DFT results

Crystal, Symmetry, Method, Remark, Result, experiment
V3P4O14, P2_1/c, r²SCAN+U, the magnetic order is undecided, highest magnetic moment on any atom 1.96 μB; saturation magnetic polarisation Js 0.00 T; magnitude of the spin polarisation of the Fermi-level density of states 0.00 %; energy of the lowest non-ferromagnetic order relative to the ferromagnetic state -4 meV per magnetic atom, -
AlFe4, I4/m, r2SCAN, -, highest magnetic moment on any atom 2.64 μB; saturation magnetic polarisation Js 1.91 T; magnitude of the spin polarisation of the Fermi-level density of states 33 %; energy of the lowest non-ferromagnetic order relative to the ferromagnetic state 91 meV per magnetic atom, -
CoCuCa2N2, Pmmm, r2SCAN, -, highest magnetic moment on any atom 1.38 μB; saturation magnetic polarisation Js 0.00 T; energy of the lowest non-ferromagnetic order relative to the ferromagnetic state -380 meV per magnetic atom, -
KSr6, R-3, r2SCAN, the magnetic order is undecided, highest magnetic moment on any atom 0.04 μB; saturation magnetic polarisation Js 0.01 T; magnitude of the spin polarisation of the Fermi-level density of states 20 %, -
CoFe2Mn, I4/mmm, r2SCAN, -, highest magnetic moment on any atom 3.55 μB; saturation magnetic polarisation Js 0.69 T; magnitude of the spin polarisation of the Fermi-level density of states 34 %; energy of the lowest non-ferromagnetic order relative to the ferromagnetic state -36 meV per magnetic atom, -
V2ScO6, Cm, r²SCANh, -, highest magnetic moment on any atom 0.70 μB; saturation magnetic polarisation Js 0.00 T; energy of the lowest non-ferromagnetic order relative to the ferromagnetic state -21 meV per magnetic atom, -
ZrSb, Cmcm, r2SCAN, the magnetic order is undecided, highest magnetic moment on any atom 0.08 μB; saturation magnetic polarisation Js 0.03 T; magnitude of the spin polarisation of the Fermi-level density of states 28 %; energy of the lowest non-ferromagnetic order relative to the ferromagnetic state 0.0 meV per magnetic atom, -
CuCr2O4, I41/amd, r²SCAN+U, -, highest magnetic moment on any atom 2.40 μB; saturation magnetic polarisation Js 0.82 T; energy of the lowest non-ferromagnetic order relative to the ferromagnetic state 4 meV per magnetic atom, "ordered moment = 2.61 μB (for Cr, the total of its ferrimagnetic and antiferromagnetic components, at 2 K, by neutron diffraction, on a powder), saturation moment per atom = 0.071 μB (tetragonal spinel (c/a < 1), approximate)"
NiMg3O4, Pm-3m, r2SCAN, -, highest magnetic moment on any atom 1.55 μB; saturation magnetic polarisation Js 0.00 T; energy of the lowest non-ferromagnetic order relative to the ferromagnetic state -212 meV per magnetic atom, -
Fe4Ni5, I4/mmm, r2SCAN, -, highest magnetic moment on any atom 2.96 μB; saturation magnetic polarisation Js 1.73 T; magnitude of the spin polarisation of the Fermi-level density of states 56 %; energy of the lowest non-ferromagnetic order relative to the ferromagnetic state 17 meV per magnetic atom, -
FeF2, P4_2/mnm, HSEsol, -, highest magnetic moment on any atom 3.43 μB; saturation magnetic polarisation Js 0.00 T; energy of the lowest non-ferromagnetic order relative to the ferromagnetic state -24 meV per magnetic atom, "ordered moment = 4 μB (for Fe, 23 K); FeF2 (amorphous): saturation moment per atom = 1.3 μB (film, approximate; saturated at high field, below 21 K, magnetization)"
ZnCu2B2O6, P2_1/c, r²SCAN+U, -, highest magnetic moment on any atom 0.71 μB; saturation magnetic polarisation Js 0.00 T; energy of the lowest non-ferromagnetic order relative to the ferromagnetic state -8 meV per magnetic atom, -
CaGd2O4, Pnma, r2SCAN, -, highest magnetic moment on any atom 6.85 μB; saturation magnetic polarisation Js 0.00 T; energy of the lowest non-ferromagnetic order relative to the ferromagnetic state -4 meV per magnetic atom, -
Cu2MnAl-type AlCoMn2, -, r2SCAN, -, highest magnetic moment on any atom 3.37 μB; saturation magnetic polarisation Js 1.87 T; magnitude of the spin polarisation of the Fermi-level density of states 9 %; energy of the lowest non-ferromagnetic order relative to the ferromagnetic state 103 meV per magnetic atom, "AlCoMn2 (F-43m): saturation moment per atom = 0.515 μB (polycrystal, 5 K, SQUID VSM magnetisation)"
Cr2BaO4, Pmmn, r2SCAN, -, highest magnetic moment on any atom 2.38 μB; saturation magnetic polarisation Js 0.00 T; energy of the lowest non-ferromagnetic order relative to the ferromagnetic state -36 meV per magnetic atom, -
K3GdI6, P21/c, r2SCAN, the magnetic order is undecided, highest magnetic moment on any atom 7.00 μB; saturation magnetic polarisation Js 0.18 T; energy of the lowest non-ferromagnetic order relative to the ferromagnetic state 0.0 meV per magnetic atom, -
Sr2LaFe2O7, I4/mmm, r²SCAN+U, the magnetic order is undecided, highest magnetic moment on any atom 3.73 μB; saturation magnetic polarisation Js 0.69 T; magnitude of the spin polarisation of the Fermi-level density of states 100 %; energy of the lowest non-ferromagnetic order relative to the ferromagnetic state 0.0 meV per magnetic atom, -
zircon-type CrTbO4, -, HSE06, 4f moments left out; the magnetic order is undecided, highest magnetic moment on any atom 0.77 μB; saturation magnetic polarisation Js 0.15 T; energy of the lowest non-ferromagnetic order relative to the ferromagnetic state 1 meV per magnetic atom, "CrTbO4 (I41/a): ordered moment = 8.97 μB (for Tb, 2 K, neutron powder diffraction)"
CoNb3S6, P6322, r2SCAN, -, highest magnetic moment on any atom 2.09 μB; saturation magnetic polarisation Js 0.00 T; magnitude of the spin polarisation of the Fermi-level density of states 0.00 %; energy of the lowest non-ferromagnetic order relative to the ferromagnetic state -10 meV per magnetic atom, "ordered moment = 1.64 μB (for Co, 10 K, powder neutron diffraction)"
infinite-layer FeSrO2, -, r2SCAN, -, highest magnetic moment on any atom 3.30 μB; saturation magnetic polarisation Js 0.00 T; energy of the lowest non-ferromagnetic order relative to the ferromagnetic state -141 meV per magnetic atom, "ordered moment = 3.6 μB (for Fe, 10 K, neutron powder diffraction)"
Sc2YO4, Pm, r2SCAN, -, highest magnetic moment on any atom 0.21 μB; saturation magnetic polarisation Js 0.02 T; magnitude of the spin polarisation of the Fermi-level density of states 13 %, -
Sc3Si2, P4/mbm, r²SCAN+rVV10, the magnetic order is undecided, highest magnetic moment on any atom 0.14 μB; saturation magnetic polarisation Js 0.07 T; magnitude of the spin polarisation of the Fermi-level density of states 7 %; energy of the lowest non-ferromagnetic order relative to the ferromagnetic state 2 meV per magnetic atom, -
MnTeO3, Pnma, r²SCAN+U, -, highest magnetic moment on any atom 4.26 μB; saturation magnetic polarisation Js 0.00 T; energy of the lowest non-ferromagnetic order relative to the ferromagnetic state -18 meV per magnetic atom, -
Sr5Si2Bi, I4/mcm, r²SCAN+rVV10, the magnetic order is undecided, highest magnetic moment on any atom 0.05 μB; saturation magnetic polarisation Js 0.04 T; magnitude of the spin polarisation of the Fermi-level density of states 36 %, -